DFT results

β-BeO, (110) in-plane biaxial strain of +1% / DFT-PBEsol / calculated smallest direct gap: 6.973 eV [experimental value: unstrained BeO (P63mc): band gap = 10.6 eV]
GeS in P3m1 / DFT-HSE06 / calculated smallest direct gap: 2.465 eV [experimental value: GeS (Pnma): smallest direct gap = 1.59 eV (single crystal, 295 K, photoreflectance)]
monoclinic C3BrN in P2_1/m, pressurized to 1 GPa / HSE06+D3 / calculated smallest direct gap: 4.743 eV
orthorhombic CsCuSe in Cmcm, [100] axis strained uniaxially by -2.4% / DFT-HSE06 / calculated smallest direct gap: 2.777 eV / E_strained − E_unstrained: 1.108 meV/atom / tension-positive uniaxial stress: -0.388 GPa